Within PBEsol, double perovskite Ba2MnWO6 is found to have a largest local spin magnetic moment μ_spin of 4.359 Bohr magnetons. Experimentally, it has an ordered moment of 4.5 μB (cubic double perovskite, for Mn, 2 K, neutron powder diffraction). Pb2ZrSnO6 (Pmm2) was studied in PET-OMAD-S+D3(BJ) (machine-learned potential), where its V/N equals 13.8 Å³/atom. Cr3Si-type Ta3Si was studied in r2SCAN, where its V/N equals 16.6 Å³/atom. cubic BaTiO3 (Pm-3m, No. 221) (+1% biaxial strain in the (001) plane) was studied in GW (G0W0@PBE), where its computed band gap equals 2.95 eV. Experimentally, unstrained BaTiO3 (Pm-3m) has a band gap of 3.41 eV (thermal gap from high-temperature equilibrium conductivity (above 600 C), conductivity minimum vs PO2). NaLiC2 (Imm2, No. 44) (+3% biaxial strain in the (010) plane, other dimensions held) was studied in PBE, where its lowest ω_opt(Γ) (< 0 if imaginary) equals 167.3 1/cm. SrZnO2 (P3m1, No. 156) (at 0.5 GPa) was studied in PBE, where its a equals 3.677 Å, its unit-cell edge length c equals 5.804 Å, its density equals 4.521 g/cm³ and its average nearest-neighbor distance equals 2.090 Å. β-Zr was studied in r2SCAN, where its D(E) averaged from about 0.2 eV below to about 0.2 eV above EF equals 1.792 states/eV per atom, its mean Fermi velocity ⟨vF⟩ equals 4.166 10⁵ m/s, its elastic stiffness coefficient c11 equals 77.67 GPa, its elastic stiffness coefficient c12 equals 94.18 GPa and its elastic stiffness coefficient c44 equals 35.12 GPa. α-BeCl2 (Ibam) (+3.6% biaxial strain in the (001) plane) was studied in HSE03, where its computed direct gap Eg,dir equals 7.956 eV. Within PBEsol0, PbHgSe2 (P-6m2) (at 0.5 GPa) is found to have a computed direct gap Eg,dir of 0.714 eV. IrNbS (Pmn21) was studied in LDA, where its average electron effective mass equals 0.61 mₑ. Within PBEsol, PtAgCu4 (Pm, No. 6) is found to have a ΔHf of -0.03 eV per atom. Within r2SCAN, Ru4SnSi3 (R3, No. 146) is found to have a V/N of 14.2 Å³/atom. Within PBE, hexagonal BaVSe3 (P6_3/mmc, No. 194) (+3% biaxial strain in the (0001) plane, other dimensions held) is found to have a magnetic moment of 0.17 μB per atom. Within r2SCAN+D3(BJ), K2SeBr6 (Fm-3m) (+2% uniaxial strain along [110]) is found to have a computed band gap of 1.61 eV. Within PET-OMAD-S (machine-learned potential), Sn3Ge (P-4m2, No. 115) (-2.4% biaxial strain in the (001) plane) (remark: without LO-TO splitting) is found to have a highest-frequency Γ mode without LO–TO splitting of 215 1/cm. Within MACE-MPA-0 (machine-learned potential), Y3AlN4 (R-3m, No. 166) is found to have a V/N of 13.2 Å³/atom. Within PET-OMAD-S (machine-learned potential), TaVP2 (C2, No. 5) (-0.5% biaxial strain in the (001) plane) is found to have a strain-induced change in total energy of 0.994 meV per atom and an average in-plane stress (tensile positive) of -2.252 GPa. Within SevenNet-0 (machine-learned potential), B1 SrTe (+3% biaxial strain in the (001) plane, other dimensions held) is found to have a strain-induced change in total energy of 13.69 meV per atom and an average in-plane stress (tensile positive) of 1.802 GPa. Within r2SCAN+rVV10, AuAgSn3 (C2, No. 5) (+1.2% shear strain between [001] and [010]) is found to have a D(E) averaged from about 0.2 eV below to about 0.2 eV above EF of 0.351 states/eV per atom. Within PBE0, Hg2SSe (P3m1, No. 156) (-2.25% biaxial strain in the (0001) plane) is found to have a computed band gap of 0.68 eV. Within PBE+D3(BJ), W4S7Se (P3m1, No. 156) (+2.4% biaxial strain in the (0001) plane) is found to have an a of 3.245 Å, a unit-cell edge length c of 24.26 Å, a density of 7.798 g/cm³, an average nearest-neighbor distance of 2.435 Å, a distance from tungsten to the closest atom in its first coordination shell of 2.419 Å and a maximum first-shell bond length around tungsten of 2.535 Å. Within r2SCAN, wurtzite AlN (P6_3mc, No. 186) is found to have a V/N of 10.4 Å³/atom. Measurements on AlN (P63mc) find a volume of 10.43 Å³/atom (diffraction). Within PBEsol, MoRu3 (Imm2, No. 44) (+1.5% uniaxial strain along [001]) is found to have an a of 2.705 Å, a lattice constant b of 8.582 Å, a unit-cell edge length c of 4.776 Å, a density of 11.96 g/cm³, an average nearest-neighbor distance of 2.645 Å and a distance from ruthenium to the closest atom in its first coordination shell of 2.643 Å. MnNi2Zn (Pmmm) (+1.5% shear strain between [010] and [100]) was studied in r2SCAN+rVV10, where its computed band gap equals 0.00 eV.